1. MgCa2NAs (P4/mmm, tetragonal): r2SCAN volume 19 Å3/atom
2. Ca-Zn-Ga-Al compound CaZn2GaAl (C2, monoclinic): BEEF-vdW volume 20 Å3/atom
3. NaNO2 (C2, monoclinic): HSE06 (remark: doubtful: it relaxed to a cell whose proportions differ from the given one's by over 8%) volume 14 Å3/atom [expt.: NaNO2 (Imm2): volume 13.83 Å³/atom (diffraction)]
4. Ta2NbSi (tantalum niobium silicide) (Ama2, orthorhombic): PET-MAD-S 1.6 (machine-learned potential) volume 17 Å3/atom
5. Ni-Pt-Al compound NiPtAl4 (P4/mmm, tetragonal): BEEF-vdW volume 17 Å3/atom
6. Ba2SrAl2As4 (barium strontium aluminum arsenide) (C2/m, monoclinic): OFR2 volume 27 Å3/atom
7. WCl3 (R-3c): PBEsol (remark: doubtful: a missing or small moment may come from starting with too little spin, or none) volume 20 Å3/atom
8. ordered In0.25Ga0.75As (Cm, monoclinic): HSE06 volume 24 Å3/atom
9. Hf-Mo-Au compound Hf2MoAu (Fm-3m, cubic): LDA volume 18 Å3/atom
10. NaKPdC2 (sodium potassium palladium carbide) (P3m1, trigonal): HSE06 volume 22 Å3/atom
11. BCl3 (P6_3/m, hexagonal): HSE06+D3 volume 29 Å3/atom [expt.: volume 26.21 Å³/atom (diffraction)]
12. L12 Pt3Fe (Pm-3m, cubic), +1.5% [110] uniaxial strain: MACE-MPA-0 (machine-learned potential) (remark: not the ground state) volume 15 Å3/atom [expt.: unstrained Pt3Fe (Pm-3m): volume 14.42 Å³/atom (diffraction)]
13. Ga2NP (P3m1), +2.4% biaxial strain in the (10-10) plane: PBEsol volume 16 Å3/atom
14. Fr2RbBiF6 (francium rubidium bismuth fluoride) (Fm-3m, cubic): HSE06 volume 25 Å3/atom
15. Sc-Ga compound ScGa3 (Fm-3m, cubic): PBEsol volume 18 Å3/atom [expt.: ScGa3 (Pm-3m): volume 17.17 Å³/atom (diffraction)]
16. Ru-Rh-Ga compound RuRhGa2 (Fm-3m, cubic): PBEsol volume 13 Å3/atom
17. Ca-Pd-In compound Ca2PdIn (P4/mmm, tetragonal): rev-vdW-DF2 volume 25 Å3/atom
18. ordered Hf0.5Ti0.5IrZnGa (P-4m2, tetragonal): SG4 volume 15 Å3/atom
19. CsH2I (Pmmn, orthorhombic): BEEF-vdW (remark: doubtful: it relaxed to a cell whose proportions differ from the given one's by over 8%) volume 35 Å3/atom
20. VF5 (vanadium fluoride) (Cc, monoclinic), under 1.5 GPa: MACE-MPA-0+D3(BJ) (machine-learned potential) volume 16 Å3/atom [expt.: VF5 (Pnma) at ambient pressure: volume 14.16 Å³/atom (diffraction)]
21. TiAg3Te4 (P-43m): PBEsol volume 31 Å3/atom
22. KHfF5 (Immm): LDA volume 18 Å3/atom
23. ordered Ga0.25Al0.75P0.75As0.25 (Pm, monoclinic): r2SCAN volume 21 Å3/atom
24. CsAcTe2 (cesium actinium telluride) (R-3m, rhombohedral): r2SCAN volume 47 Å3/atom